First-principles data

1. Sr4ZnCuO6 (C2/m): DFT-PBEsol E_f -2.22 eV per atom
2. KPt2P2 (I4/mmm): DFT-PBEsol E_f -0.47 eV per atom
3. ordered Ba0.5Sr0.5LaF5 (C2): SevenNet-l3i5 (machine-learned potential) E_f -4.08 eV per atom
4. MnIrBr6 (manganese iridium bromide) (R-3): r2SCAN+rVV10 average DOS within approximately ±0.4 eV of the Fermi level 0.647 states/eV per atom, maximum spin magnetic moment on a single atom 4.439 μ_B
5. CuAl2SeTe3 (P1): DFT-r2SCAN average DOS within approximately ±0.2 eV of the Fermi level 0.695 states/eV per atom, Voigt–Reuss–Hill shear modulus 12.32 GPa, VRH Young's modulus 33.11 GPa, νH 0.343, isotropic aggregate VP 3.253 km s⁻¹, isotropic aggregate VS 1.589 km s⁻¹
6. RbCa2O6I (R-3): r2SCAN+D4 CBM effective mass 0.64 m0
7. PtAu3 intermetallic (P4/mmm): PET-OMAD-S (machine-learned potential) Voigt–Reuss–Hill shear modulus 26.58 GPa, VRH Young's modulus 76.11 GPa, elastic tensor component C11 236.1 GPa, elastic tensor component C12 149.4 GPa, elastic tensor component C13 174.6 GPa, elastic tensor component C33 201.3 GPa
8. ordered Ga0.2Al0.8As0.2Sb0.8 (R3m): DFT-HSE06 average volume per atom 28.1 Å³/atom
9. CaGa2S4 (calcium thiogallate) (Cccm): DFT-r2SCAN static dielectric constant 10.6; vs expt.: CaGa2S4 (orthorhombic, Fddd): static permittivity = 15
10. ScPdCuSn (F-43m): HSE12s+SOC theoretical energy gap 0.00 eV
11. ordered Ge0.5Sn0.5 (P-6m2): DFT-HSE06 average DOS within approximately ±0.2 eV of the Fermi level 0.010 states/eV per atom
12. FeB-type TiSi (Pnma), +1% biaxial strain in the (001) plane, other dimensions held: DFT-HSE06 average DOS within approximately ±0.2 eV of the Fermi level 0.186 states/eV per atom, E_strain 3.509 meV/atom, average in-plane stress (tensile positive) 3.697 GPa
13. CdNbPt2 (P4/mmm): optB86b-vdW lowest Γ-point phonon frequency excluding acoustic modes (imaginary reported as negative) 85.04 cm-1
14. ZrTaAl4 intermetallic (F-43m): optB88-vdW (remark: doubtful: it includes the strain energy of another functional's geometry) E_f -0.34 eV per atom
15. φ-AgIn2 (I4/mcm), -4.5% biaxial strain in the (110) plane: DFT-PBEsol (remark: without LO-TO splitting) ω_max(Γ) 215 cm-1
16. SnPb3Te4 (tin lead telluride) (Pm-3m): DFT (LDA) average volume per atom 31.8 Å³/atom
17. Si5C (P-6m2), uniaxial strain ∥ [1-100]: -3%: AM05 average DOS within approximately ±0.4 eV of the Fermi level 0.145 states/eV per atom
18. ordered Sc0.25In0.25Al0.5N (Cm): DFT-r2SCAN a 10.12 Å, b 3.065 Å, unit cell dimension c 5.377 Å, density 5.455 g cm⁻³, ⟨dNN⟩ 2.095 Å, β angle of the conventional unit cell 100.1 degrees
19. Pt3Mg2Cu intermetallic (P-3m1): DFT-PBEsol average DOS within approximately ±0.2 eV of the Fermi level 0.501 states/eV per atom, Voigt–Reuss–Hill shear modulus 54.24 GPa, VRH Young's modulus 146.3 GPa, elastic tensor component C11 239.0 GPa, elastic tensor component C12 111.7 GPa, elastic tensor component C13 117.6 GPa
20. Ba2MgCu intermetallic (R3m): DFT-HSE06 average DOS within approximately ±0.2 eV of the Fermi level 0.737 states/eV per atom, average Fermi velocity 4.387 10⁵ m/s
21. Ca2PF (Pmmn), ε_biax = +2% in the (001) plane: r2SCANh theoretical direct band gap 2.130 eV, E_strain 5.745 meV/atom, average in-plane stress (tensile positive) 2.101 GPa
22. InAl2GaBAs5 (Cm), ε_biax = +1% in the (001) plane: DFT-PBEsol E_strain 1.666 meV/atom, average in-plane stress (tensile positive) 1.221 GPa
23. Ni2AuCd intermetallic (P4/mmm), uniaxial strain ∥ [100]: +1%: DFT-PBEsol average DOS within approximately ±0.2 eV of the Fermi level 0.892 states/eV per atom, average Fermi velocity 3.054 10⁵ m/s, E_strain 0.089 meV/atom, uniaxial stress (tension positive) 0.526 GPa
24. HfNi2Si2 (hafnium nickel silicide) (I4/mmm), under an applied pressure of 20 GPa: r2SCAN-L average DOS within approximately ±0.2 eV of the Fermi level 0.517 states/eV per atom
25. ordered BeMg0.5Cd0.5Se2 (I-4): mBEEF E_f -0.93 eV per atom
26. wurtzite AlN (P63mc): PET-OMAD-S (machine-learned potential) average volume per atom 10.5 Å³/atom; vs expt.: volume = 10.43 Å³/atom (diffraction)
27. BaCaBO3F (P-6): DFT-r2SCAN density 4.072 g cm⁻³, ⟨dNN⟩ 1.808 Å, a 5.236 Å, unit cell dimension c 4.384 Å, mean distance between the calcium site and the 5 closest atoms 2.309 Å
28. GaAl2As3 (I-4m2), at 2 GPa: GW (G0W0@r2SCAN) theoretical direct band gap 2.315 eV
29. W3VCN (Imm2), ε_biax = -3% in the (010) plane: rev-vdW-DF2 average DOS within approximately ±0.2 eV of the Fermi level 0.394 states/eV per atom
30. ordered Mg0.5Cd0.25Hg0.25S0.5Se0.5 (Pmm2), ε_biax = -1.5% in the (010) plane: DFT-r2SCAN theoretical direct band gap 1.500 eV
31. Ba2RuRhSn2 (P-4m2): DFT-PBEsol (remark: without LO-TO splitting) ω_max(Γ) 210 cm-1
32. CaMgAu2 (C2/m): SG4 average DOS within approximately ±0.4 eV of the Fermi level 0.435 states/eV per atom